Within PET-MAD-S 1.6 (machine-learned potential), a (010)-oriented surface of GeSi$_{2}$N$_{4}$ (P2$_{1}$/m, monoclinic) (7.4 Å thick) is found to have a γ$_{surf}$ of 2.7 J/m2. TiPdGe (P31m, trigonal) was studied in PBEsol, where its DOS near E$_{F}$ (about ±0.4 eV) equals 0.661 states/eV per atom. A (11$\bar{2}$0)-oriented surface of ordered Ga$_{0.5}$Al$_{0.5}$N (P3m1, trigonal) (4.8 Å thick) was studied in LDA, where its electron affinity χ equals 4.3 eV. Within HSE06@PBE, a sheet of ordered InSe$_{0.75}$S$_{0.25}$ (Pm, monoclinic) (1-layer) (remark: doubtful) is found to have an electron affinity χ of 4.1 eV. Within HSE06@PBE, the (010) surface of In2GaAlAs4 (Cm) (6.2 Å film) is found to have an IP of 5.4 eV. Within r²SCAN, a neutral H interstitial in NaReO4 (C2/c) (24-atom cell) is found to have a calculated largest energy gap near the Fermi level of 2.687 eV and a calculated energy separation between the highest filled and lowest empty states of 0.776 eV. The (11-20) surface of TiTaSi2 (R-3m) (3.6 Å film) was studied in optB86b-vdW (remark: doubtful: it includes the strain energy of another functional's geometry), where its γ$_{surf}$ equals 2.0 J/m2. As$_{O}$ (next to 1 Nb and 2 W) in ordered NbW$_{0.5}$Mo$_{0.5}$O$_{4}$ (Pmmm, orthorhombic) (As doping level: 4.17%) was studied in PBEsol, where its lattice parameter a equals 2.846 angstrom, its b lattice parameter equals 6.912 angstrom, its unit-cell parameter c equals 7.125 angstrom, its avg. dopant–NN distance (3 neighbors) equals 2.369 angstrom and its relative change in mean atomic volume equals 3.358 %. A neutral Si vacancy (site 3 of 5) in GeSi5N8 (Pm) (28-atom cell) was studied in PBEsol (remark: doubtful: the moment doesn't fit the electron count, so bands are partly filled on this k-mesh), where its total spin magnetic moment of the cell equals 2.53 μB and its largest single-site spin moment (m$_{max}$) equals 0.626 μB. Within LDA, V$_{Si}^{0}$ (site 5 of 9) in ordered Ge$_{0.1}$Si$_{0.9}$ (Cm, monoclinic) (in the silicon-rich limit, using a cell of 30 atoms) (remark: doubtful: it includes the strain energy of another functional's geometry) is found to have a defect formation enthalpy ΔH$_{f}$ of 3.6 eV. Within PBEsol, a (010)-oriented surface of ordered TiSi$_{0.5}$Ge$_{0.5}$ (P2$_{1}$/m, monoclinic) (7.3 Å thick) is found to have a γ$_{surf}$ of 1.9 J/m2. As measured, H2NiSO5 (C2/c) has a = 6.829, b = 7.605, c = 7.463 Å (monoclinic kieserite type (alpha), single crystal, 293 K, C2/c setting, single-crystal XRD, on the paper's own axes). dwornikite (H$_{2}$NiSO$_{5}$) was studied in PBE, where its lattice parameter a equals 6.760 angstrom, its b lattice parameter equals 7.814 angstrom and its unit-cell parameter c equals 7.493 angstrom. In the lab, NaNiO2 (C2/m) shows an ordered moment of 1 μB (monoclinic Jahn-Teller distorted layered structure, powder, for Ni, neutron diffraction). Within HSE03, O'3-NaNiO$_{2}$ (C2/m, monoclinic) is found to have a largest single-site spin moment (m$_{max}$) of 0.883 μB. Within RPBE, Ga$_{Si}$ (next to 2 As and 2 P) in ordered BeSiAs$_{1.5}$P$_{0.5}$ (Pm, monoclinic) (1-in-8 replacement) (remark: doubtful: it includes the strain energy of another functional's geometry) is found to have a substitution energy E$_{sub}$ of -0.4 eV. Within PBEsol, Cl$_{C}$ in rocksalt NbC (Fm$\bar{3}$m, cubic) (Cl doping level: 25%) is found to have a DOS near E$_{F}$ (about ±0.4 eV) of 0.385 states/eV per atom. Within PBE, YRe$_{2}$SiC (Cmcm, orthorhombic) is found to have a DOS near E$_{F}$ (about ±0.4 eV) of 0.490 states/eV per atom.